* (11-20) AlB2-type yttrium diboride surface, thickness t = 8.2 Å: PBE (remark: doubtful: it includes the strain energy of another functional's geometry) surface energy per unit area 2.0 J/m2
* silicon-I: LDA shear modulus (VRH average) 61.28 GPa, VRH-averaged elastic modulus E 150.6 GPa, C11 154.2 GPa, C12 61.68 GPa, C44 73.95 GPa, VRH Poisson's ratio 0.229; vs experimental value: shear modulus 63.7 GPa (diamond cubic, 300 K, square root of c44(c11-c12)/2 from single-crystal constants), Young's modulus 169 GPa (diamond, 298 K, in the (111) plane), C11 165 GPa (293 K), C12 63.9 GPa (diamond cubic, single crystal, 300 K, picosecond acoustics phonon imaging), C44 79.62 GPa (single crystal, 300 K), Poisson's ratio 0.23 (substrate, approximate)
* marcasite-type nickel diantimonide, neutral V(Sb) defect, Ni-rich limit, 24-atom supercell: SevenNet-0 (machine-learned potential) formation energy E_f 1.0 eV
* ordered MoS0.75Te1.25 (space group Pm, No. 6), nanosheet, 1 layer thick: PBE+D3(BJ) enthalpy of formation -0.3 eV atom⁻¹